Simulation summary

Calculations on TaNbMoSi6 in #17 (P2221 ordering, 100% unlike pairs) with PET-OMat-S (machine-learned potential) yield a G_H of 134.0 GPa, a polycrystalline Young's modulus (Hill) of 324.8 GPa, a maximum phonon frequency at Γ (simulation cell) of 417.4 cm-1 and an energy relative to the P2 ordering of 0.455 meV atom⁻¹.

Calculations on SrPbBr4 in #129 with LDA yield a calculated E_g of 2.38 eV.

Calculations on perovskite potassium metatantalate with PET-OMat-S (machine-learned potential) yield an atomic volume of 13.1 Å³/atom. In experiments on KTaO3 (Pm-3m), the volume is 12.69 Å³/atom (298 K, diffraction).

With PBE, we obtain for Al3BAs4 in P-43m a volumetric mass density of 3.875 g/cc, a mean distance to the closest neighbouring atom of 2.286 Å, a unit-cell edge length a of 5.515 Å and a mean radius of the first coordination shell around the arsenic site of 2.177 Å.

With PET-MAD-S 1.6+D3(BJ) (machine-learned potential), we obtain for MgZn4SeTe4 in Imm2 (-1.2% uniaxial strain along [001]) an atomic volume of 27.6 Å³/atom.

With MACE-MPA-0 (machine-learned potential), we obtain for MnCu3 in Pm-3m (remark: not the ground state; without LO-TO splitting) a highest phonon wavenumber at q = 0 (without LO–TO splitting) of 225 cm-1.

With PBEsol, we obtain for rock-salt TiN in Fm-3m (remark: without LO-TO splitting) a highest phonon wavenumber at q = 0 (without LO–TO splitting) of 534 cm-1.

Calculations on Ru3Ir5 in Amm2 (-1.2% biaxial strain in the (001) plane) with PBEsol yield a strain energy of 9.585 meV atom⁻¹ and an avg. in-plane stress (+ = tension) of -9.448 GPa.

With HSE06, we obtain for CdZnSSe in P3m1 (on the lattice of HgZnSSe) a calculated E_g (direct) of 1.613 eV. As measured, Cd0.5Zn0.5S0.5Se0.5 (wurtzite, P63mc) has a band gap of 2.45 eV (film, 300 K, optical transmission).

Calculations on WC-type hafnium(III) nitride with BLYP yield a calculated E_g of 0.00 eV. Experiment gives HfN (Fm-3m) a band gap of 0 eV (a metal, no gap).

Calculations on otavite (cadmium(II) carbonate) (+0.75% equibiaxial strain in (10-10)) with PBE yield a strain energy of 0.374 meV atom⁻¹ and an avg. in-plane stress (+ = tension) of 0.892 GPa.

Calculations on polydymite (trinickel tetrasulfide) (-1.5% axial strain in the [111] direction) with optB88-vdW yield a DOS within ~0.4 eV of E_F of 0.613 states/eV per atom.

With GFN1-xTB (tight binding), we obtain for Si3C in #160 (-4.5% axial strain in the [1-100] direction) a calculated E_g of 0.00 eV.

With MACE-MPA-0 (machine-learned potential), we obtain for IrPtNi2Si4 in #6 (+1% equibiaxial strain in (100)) an atomic volume of 13.8 Å³/atom.

Calculations on ordered W0.5Mo0.5SSe in #164 (-0.5% axial strain in the [1-100] direction) with PBEsol (remark: doubtful) yield an electron effective mass m* of 0.66 mₑ.

Calculations on WSnS2Se2 in #8 with PBE+D3(BJ) yield an atomic volume of 21.8 Å³/atom.

With PET-OMat-S+D3(BJ) (machine-learned potential), we obtain for PbCd3Se4 in #8 (-1.2% equibiaxial strain in (100)) an atomic volume of 28.3 Å³/atom.

Calculations on LiSrMn2F11 in #140 with PBE+U yield an atomic volume of 13.8 Å³/atom.

With MACE-MPA-0 (machine-learned potential), we obtain for LiFe6Ga4 in #166 (remark: without LO-TO splitting) a highest phonon wavenumber at q = 0 (without LO–TO splitting) of 489 cm-1.

Calculations on a sheet of SnSSe (on the lattice of PtSSe) with revPBE yield a calculated E_g (direct) of 1.466 eV.

Calculations on YScIn2N4 in Cm with PET-OMAD-S (machine-learned potential) yield an E_form of -0.88 eV atom⁻¹.

With EAM (force field), we obtain for TiMoCoAl in #47 (remark: doubtful: it relaxed to a cell whose proportions differ from the given one's by over 8%) an atomic volume of 15.6 Å³/atom.

Calculations on Y2Se2Te in I-4m2 (at 6 GPa) with PBE yield an atomic volume of 31.0 Å³/atom.

With PET-OMat-S (machine-learned potential), we obtain for SrAg2As2 in #129 a G_H of 17.57 GPa, a polycrystalline Young's modulus (Hill) of 48.12 GPa, a single-crystal elastic constant C11 of 82.36 GPa, a single-crystal elastic constant C12 of 52.64 GPa, a single-crystal elastic constant C13 of 48.42 GPa and a single-crystal elastic constant C33 of 90.29 GPa.

Calculations on Al3As2Sb in #119 with MACE-MPA-0 (machine-learned potential) yield a single-crystal elastic constant C44 of 41.82 GPa, a VRH Poisson's ratio of 0.309, an empirical-model Hv of 4.457 GPa, a longitudinal wave velocity of the polycrystalline aggregate of 5.255 km/s, a S-wave velocity of the polycrystalline material of 2.764 km/s and a Debye temperature derived from elastic moduli of 313.6 K.

Calculations on wurtzite boron nitride (-2% equibiaxial strain in (10-10)) with PBEsol yield a unit-cell edge length c of 4.121 Å, a volumetric mass density of 3.629 g/cc, a mean distance to the closest neighbouring atom of 1.540 Å, a shortest bond length from N to its first coordination sphere of 1.540 Å, a distance from N to its farthest first-shell neighbor of 1.557 Å and an out-of-plane strain normal to (10-10) of 0.447 %. When unstrained BN (wurtzite (B4), P63mc) is measured, a = 2.55, c = 4.215 Å (X-ray powder diffraction). When unstrained BN (wurtzite, P63mc) is measured, the density is 3.49 g/cm³ (calculated from X-ray data).

Calculations on SnGeCO in #156 with r2SCAN yield an atomic volume of 15.4 Å³/atom.

With PBEsol, we obtain for Ca4GeN4 in #14 an atomic volume of 15.1 Å³/atom.

Calculations on BaSrCaMgGe2O8 in #156 with PBE yield a volumetric mass density of 4.748 g/cc, a mean distance to the closest neighbouring atom of 1.938 Å, a unit-cell edge length a of 5.658 Å, a unit-cell edge length c of 7.095 Å and a mean bond length between the Ge site and its 4 nearest neighbours of 1.771 Å.

Calculations on δ′-niobium(III) nitride in #194 with PBEsol (remark: doubtful) yield a mean Fermi velocity ⟨v_F⟩ of 4.613 10⁵ m/s.

Calculations on Sc2AlGaSiO8 in #8 (+1% equibiaxial strain in (010)) with PBEsol yield a unit-cell edge length a of 11.60 Å, a b-axis length of 2.906 Å, a unit-cell edge length c of 9.760 Å, a volumetric mass density of 4.154 g/cc, a mean distance to the closest neighbouring atom of 1.874 Å and a shortest bond length from Sc to its first coordination sphere of 1.945 Å.

With B3LYP, we obtain for ordered Ba0.5Ca0.5TiO3 in #123 (+0.5% axial strain in the [110] direction) a calculated E_g of 3.57 eV.